Band gap: theory against experiment

UAuSn (P63/mmc): calculated: LDA 0.00 eV; HSE06 0.00 eV; BEEF-vdW 0.00 eV; PBEsol+SOC 0.00 eV; rVV10 0.00 eV; PBEsol 0.00 eV; r2SCAN 0.00 eV | experiment: 0 eV (CaIn2 type, metallic, no gap)
PrNi2B2C (I4/mmm): calculated: PBEsol 0.00 eV; r2SCAN 0.00 eV; PBE 0.00 eV | experiment: 0 eV (metallic, no gap)
La2O3 (P-3m1): calculated: r2SCAN 4.24 eV; r2SCAN+D4 4.23 eV; LDA 3.73 eV; PBE 3.85 eV; PBE+D3(BJ) 3.87 eV; HSE06 5.38 eV; PBEsol 3.77 eV; GW (G0W0 from PBE) 5.34 eV | experiment: 5.8 eV (hexagonal); 5.4 eV (single crystal, optical absorption edge)
rhombohedral AsI3: calculated: r2SCAN+D4 2.31 eV; r2SCAN 2.44 eV; HSE06 2.87 eV | experiment: 2.54 eV (single crystal, linear extrapolation to 0 K)
La3Ir3O11 (Pn-3): calculated: r2SCAN 0.00 eV; HSE06 0.00 eV | experiment: 0.04 eV (single crystal, thermal activation of resistivity); 0.06 eV (onset of infrared optical conductivity below about 50 K)
LaBi2O4Cl (P21/c): calculated: DD-r2SCANH with spin-orbit coupling 3.94 eV; r2SCAN 2.86 eV; HSE06 3.46 eV | experiment: 2.79 eV (powder, optical absorption edge)
Ag2GeS3 (Cmc21): calculated: HSE06 1.65 eV; PBE 0.40 eV; GW (G0W0 from r2SCAN) 1.46 eV; LDA 0.38 eV; PBEsol 0.42 eV; mBJ 1.41 eV; r2SCAN 0.94 eV; GW (G0W0 from HSE06) 2.05 eV | experiment: 2.04 eV (powder, UV-vis diffuse reflectance); 1.98 eV (optical absorption edge)
Pb7Bi4Se13 (C2/m): calculated: PBE0 1.63 eV; LDA 0.33 eV; rev-vdW-DF2 0.51 eV; r2SCAN 0.88 eV; PBE+D3 0.49 eV; G0W0 from r2SCAN, on the r2SCAN+rVV10 structure 0.98 eV; HSE06 0.95 eV; r2SCAN, corrected for spin-orbit coupling 0.29 eV | experiment: 0.23 eV (optical gap, at an unstated temperature, by diffuse reflectance)
PbCu2O2 (C2/c): calculated: LDA 0.43 eV; revPBE+D3(BJ) 0.61 eV; r2SCAN 0.85 eV; rVV10 0.58 eV; mBJ 0.56 eV; PBE 0.67 eV; LAK, on the r2SCAN structure 0.94 eV; HSE06 1.59 eV | experiment: 1.7 eV (powder, optical measurement)
beta-GeSe2: calculated: r2SCAN+D4 1.87 eV; optB86b-vdW 1.37 eV; HISS 2.81 eV; DD-r2SCANH with spin-orbit coupling 2.80 eV; HSE06 2.44 eV; HSE06+D3 2.42 eV; DD-RSH-CAM with spin-orbit coupling 2.94 eV; r2SCAN+rVV10 1.85 eV | experiment: 2.5 eV (crystalline)
Li2CdGeS4 (Pmn21): calculated: PBEsol 2.28 eV; r2SCAN+rVV10 2.84 eV; G0W0 from r2SCAN, on the r2SCAN structure 4.09 eV; DD-RSH-CAM with spin-orbit coupling, on the r2SCAN structure 4.31 eV; PBE0 4.16 eV; G0W0 from PBE, on the r2SCAN structure 3.80 eV; LDA 2.16 eV; HSE06 3.47 eV | experiment: 3.1 eV (powder, diffuse reflectance)
Ag2BiO3 (Pnn2): calculated: r2SCAN+rVV10 1.02 eV; GW (G0W0 from r2SCAN) 1.52 eV; an optimally tuned hybrid with spin-orbit coupling 1.51 eV; r2SCAN 0.97 eV; DD-r2SCANH with spin-orbit coupling 1.56 eV; HSE06 1.58 eV | experiment: 1.25 eV (orthorhombic Pnn2, ceramic, spectroscopic ellipsometry)